First-principles data

HfTa2Nb3C6 (space group P4mm) by PBEsol => volume 11 Å³/atom
CuIn2AsTe2 (space group I-4m2, #119) by LDA+SOC => volume 28 Å³/atom
PS (space group C2/c, #15), at 3 GPa by LDA => volume 18 Å³/atom; vs lab value: PS (C2/c) at ambient pressure: volume 23.57 Å³/atom (diffraction)
KAu (space group Fm-3m, #225) by PBEsol => volume 36 Å³/atom
CoAl7 (space group P2/m, #10) by SCAN => volume 15 Å³/atom
orthorhombic LaInO3 (space group Pnma, #62), -2.25% uniaxial strain along [100] by HSE06 => volume 14 Å³/atom; vs lab value: unstrained LaInO3 (Pnma): volume 13.97 Å³/atom (295 K, diffraction)
V2AgGa (space group P4/mmm, #123) by r²SCAN+SOC => volume 14 Å³/atom
Ge2Sn3 (space group R3m), +1.5% biaxial strain in the (0001) plane by LC-ωPBE => volume 29 Å³/atom
ScIn5N6 (space group P-4m2, #115) by PBEsol => volume 15 Å³/atom
La2PtAl (space group Amm2, #38) by rev-vdW-DF2 (remark: doubtful: it relaxed to a cell whose proportions differ from the given one's by over 8%) => volume 27 Å³/atom
CsKIn2Pb2 (space group P4mm, #99) by r2SCAN => volume 38 Å³/atom
CsN3 (space group P4/mmm, #123) by LDA => volume 20 Å³/atom
AlB2-type MnB2 (space group P6/mmm, #191) by MACE-MPA-0 (machine-learned potential) => volume 7 Å³/atom; vs lab value: volume 7.93 Å³/atom (diffraction)
LuTi2Ga4 (space group I4/mmm, #139), +3.6% uniaxial strain along [001] by HSE12+SOC => volume 18 Å³/atom
LaY2In (space group Pmm2, #25) by r2SCAN => volume 31 Å³/atom
SrPdCd4 (space group P-6m2) by r2SCAN => volume 23 Å³/atom